Calculated properties

DFT-PBEsol run on LiVF3 (R-3), -3% biaxial strain in the (0001) plane finished: net magnetic moment μ = 0.00 Bohr magnetons per atom
PBE0@PBE run on zinc telluride (ZnTe) (P3m1, no. 156) finished: calculated bandgap energy = 2.78 eV [experimental value: ZnTe (F-43m): band gap 2.26 eV (bulk)]
DFT-r2SCAN run on pyrochlore Lu₂Ti₂O₇ finished: calculated bandgap energy = 2.94 eV
DFT-PBE run on TaVN2 (P-6) finished: density of states within about 0.4 eV of the Fermi energy = 0.231 states/eV per atom
SevenNet-0 (machine-learned potential) run on Sc₂O₂S (I4/mmm, no. 139) finished: mean atomic volume = 14.2 Å3/atom [experimental value: Sc2O2S (P63/mmc): volume 13.43 Å³/atom (diffraction)]
DFT-r2SCAN run on rubidium tungsten oxide (RbW₂O₆) (Fm3̄m, no. 225), +3% biaxial strain in the (001) plane finished: density of states within about 0.2 eV of the Fermi energy = 0.157 states/eV per atom
PBE+D3 run on Ga₂CS (P3m1, no. 156) (remark: doubtful: it includes the strain energy of another functional's geometry) finished: ΔEf = -0.25 eV/atom
DFT-PBE run on Fe4SnSi3 (R3) finished: density of states within about 0.2 eV of the Fermi energy = 0.845 states/eV per atom, spin polarization near EF = -68.10 %, maximum site-projected spin moment = 1.399 μB
DFT-PBE run on ordered In₀.₅Ga₀.₅Sb (P3m1, no. 156), -2% biaxial strain in the (0001) plane finished: out-of-plane strain ε⊥ for the (0001) orientation = 0.925 %
DFT-r2SCAN run on PbSnO3 (P4mm) finished: electron effective mass = 0.27 m0
SevenNet-l3i5 (machine-learned potential) run on LaGa3B4O12 (R32) finished: stiffness matrix element C44 = 46.86 GPa
DFT-PBEsol run on NiGaZn2 (P4/mmm), +0.5% biaxial strain in the (001) plane (remark: doubtful) finished: Fermi velocity averaged over the Fermi surface = 6.793 10⁵ m/s
DFT-PBEsol run on indium scandium oxide (InScO₃) (C2/m, no. 12) finished: lowest ω_opt(Γ) (< 0 if imaginary) = 55.42 cm^-1, average high-frequency dielectric constant = 4.620, orientationally averaged refractive index in the long-wavelength limit = 2.149
rSCAN run on intermetallic NbMo₂Al₆ (C222, no. 21) finished: density of states within about 0.2 eV of the Fermi energy = 0.779 states/eV per atom
PBE+D3(BJ) run on As₂AlB₃N₆ (P3m1, no. 156), at 6 GPa finished: mean atomic volume = 9.8 Å3/atom
DFT-PBEsol run on copper nickel oxide (CuNiO₄), free-standing 2D crystal finished: lattice parameter a = 2.810 Å, lattice parameter b = 4.975 Å, average nearest-neighbor distance ⟨dNN⟩ = 1.855 Å, thickness between the outermost atoms = 1.946 Å, shortest Ni–neighbor distance in the first coordination shell = 1.843 Å, longest Ni bond length in the first coordination shell = 1.855 Å
PW91 run on ordered MnS₀.₅Te₀.₅ (P3m1, no. 156), on the lattice of Cd2STe finished: net magnetic moment μ = 2.48 Bohr magnetons per atom
PET-MAD-S 1.6 (machine-learned potential) run on ordered Cd₀.₂Zn₀.₈S₀.₂Se₀.₈ (Imm2, no. 44) finished: mean atomic volume = 23.2 Å3/atom
DFT-PBE run on Ge finished: mean atomic volume = 23.9 Å3/atom [experimental value: volume 22.64 Å³/atom (298 K, diffraction)]
revTPSS run on titanium tantalum vanadium silicide (TiTaVSi₆) (P2, no. 3), +3% uniaxial strain along [010], other dimensions held finished: density of states within about 0.2 eV of the Fermi energy = 0.322 states/eV per atom
DFT-PBE run on Na2AuNbO4 (P-6m2) finished: density = 5.365 g cm⁻³, average nearest-neighbor distance ⟨dNN⟩ = 2.072 Å, lattice parameter a = 3.635 Å, c lattice constant = 10.82 Å, average nearest-neighbor distance at the 3-coordinate Au site = 2.098 Å
PW91 run on ordered Sc₀.₂₅Ga₀.₅Al₀.₂₅N (Cm, no. 8) finished: calculated smallest direct gap = 2.622 eV
PBE+U run on sodium rhodium vanadium oxide (NaRhVO₄) (Pnma, no. 62) finished: maximum site-projected spin moment = 1.320 μB
PBEsol0 run on magnesium tin nitride (MgSnN₂) (R3m, no. 160), on the lattice of MgGeN2 finished: calculated bandgap energy = 1.97 eV [experimental value: unstrained MgSnN2 (alloy, Fm-3m): band gap 2.3 eV]
DFT-PBE run on magnesium zinc oxide (Mg₅Zn₂O₇) (I4/mmm, no. 139) finished: bulk modulus B = 156 GPa
DFT-PBEsol run on aphthitalite (K₁.₅Na₀.₅SO₄), at 7.5 GPa finished: (V − V0)/V0 = -13.48 %
PET-MAD-S 1.6 (machine-learned potential) run on 10H-ZnS, +0.8% biaxial strain in the (10-10) plane finished: E(ε) − E(0) = 1.116 meV atom⁻¹, average in-plane stress (tensile positive) = 1.106 GPa
revPBE run on gallium aluminum nitride (GaAl₂N₃) (P3m1, no. 156) finished: mean atomic volume = 11.2 Å3/atom
PET-OMAD-S (machine-learned potential) run on ordered Ta₀.₂₅Nb₀.₇₅ (Fm3̄m, no. 225), -2% biaxial strain in the (001) plane finished: E(ε) − E(0) = 6.702 meV atom⁻¹, average in-plane stress (tensile positive) = -3.339 GPa
LDA (VWN) run on Rb2CuInF6 (Fm-3m) finished: density of states within about 0.2 eV of the Fermi energy = 0.450 states/eV per atom
DFT-PBEsol run on ordered Mg₀.₄Zn₀.₆O (Imm2, no. 44), -1% biaxial strain in the (010) plane finished: calculated smallest direct gap = 1.360 eV [experimental value: Mg0.4Zn0.6O (alloy, wurtzite, P63mc): optical gap 4.35 eV (film, 298 K, approximate, excitonic absorption edge, barrier layers, optical transmittance)]
DFT-PBEsol run on HfNbO4 (P-4m2), +2.4% uniaxial strain along [001] finished: lattice parameter a = 3.533 Å, c lattice constant = 5.159 Å, density = 8.649 g cm⁻³, average nearest-neighbor distance ⟨dNN⟩ = 2.037 Å, shortest O–neighbor distance in the first coordination shell = 2.027 Å, longest O bond length in the first coordination shell = 2.620 Å